- PbZnCl6 (C2): HSE06 calculated smallest direct band-gap energy E_g,dir 2.82 eV
- PbSnO4 (P2/c): HSE06 calculated smallest direct band-gap energy E_g,dir 1.48 eV
- KAlTe2 (I4/mcm): HSE06 calculated smallest direct band-gap energy E_g,dir 2.54 eV
- Li2Hf5(CN2)2N6 (P-3m1): r2SCAN calculated smallest direct band-gap energy E_g,dir 2.27 eV
- SrCaH3(BH4) (P21/c): r2SCAN calculated smallest direct band-gap energy E_g,dir 2.79 eV
- BaAg2SnS4 (I222): HSE06 calculated smallest direct band-gap energy E_g,dir 1.87 eV
- Y2GeI2 (R-3m): HSE06 calculated smallest direct band-gap energy E_g,dir 1.02 eV
- Ac2ZnTiO6 (Fm-3m): r2SCANh calculated smallest direct band-gap energy E_g,dir 4.55 eV, mass density 8.72 g/cm3
- NaAu(IO3)4 (C2): HSE06 calculated smallest direct band-gap energy E_g,dir 3.75 eV [measured: NaAu(IO3)4 (P1): band gap = 2.6 eV]
- TlOBr (Pmmn): HSE06 calculated smallest direct band-gap energy E_g,dir 1.76 eV
- CaV2O6 (C2/m): HSE06 calculated smallest direct band-gap energy E_g,dir 4.44 eV
- La2SeS2 (Pnma): HSE06 calculated smallest direct band-gap energy E_g,dir 1.49 eV
- Li3AgTe2 (Ia-3): HSE06 calculated smallest direct band-gap energy E_g,dir 2.64 eV
- In2BrCl (Fm-3m): HSE06 calculated smallest direct band-gap energy E_g,dir 1.46 eV
- brannerite-type MgV2O6: r2SCAN calculated smallest direct band-gap energy E_g,dir 3.01 eV
- ZnRh2O4 spinel: HSE06 calculated smallest direct band-gap energy E_g,dir 2.90 eV [measured: band gap = 2.1 eV (normal spinel, approximate value, ligand-field gap)]
- NOF (R-3m): r2SCAN+D4 calculated smallest direct band-gap energy E_g,dir 2.71 eV
- Cu3BrCl2 (Imm2): HSE06 calculated smallest direct band-gap energy E_g,dir 2.34 eV
- YZrF7 (P42nm): r2SCAN calculated smallest direct band-gap energy E_g,dir 6.65 eV
- BaCd2P2 (P-3m1): HSE06 calculated smallest direct band-gap energy E_g,dir 1.54 eV [measured: band gap = 1.46 eV (powder, photoluminescence)]
- ordered BeTe0.5Se0.5 (I-42d): HSE06+D3 calculated smallest direct band-gap energy E_g,dir 2.82 eV, mass density 4.99 g/cm3, energy relative to competing phases 25 meV per atom
- LiAs4O6I (P6/mmm): r2SCAN+rVV10 calculated smallest direct band-gap energy E_g,dir 3.51 eV
- BaCdI4 (C2/c): HSE06+D3 calculated smallest direct band-gap energy E_g,dir 3.70 eV, mass density 5.30 g/cm3, energy relative to competing phases 35 meV per atom
- LaCuTe2 (P21/c): HSE06 calculated smallest direct band-gap energy E_g,dir 1.26 eV